mcbirneyite (Cu3V2O8) by r²SCAN+rVV10 → compression modulus 82 GPa; vs measured: bulk modulus = 52 GPa (high-pressure synchrotron X-ray diffraction)
Ti4CoBi2 intermetallic (space group I4/mcm, tetragonal) by DFT (r2SCAN) (remark: the magnetic order is undecided) → net magnetic moment μ 0.00 Bohr magnetons per atom
rock-salt RbBr by DFT (r2SCAN) → ΔHf -1.99 eV/atom; vs measured: formation enthalpy = -93.5 kcal/mol (298 K)
Rb3SeF (space group Pm-3m, cubic) by hybrid DFT (HSE06) → calculated minimum vertical gap between the valence and conduction bands 3.03 eV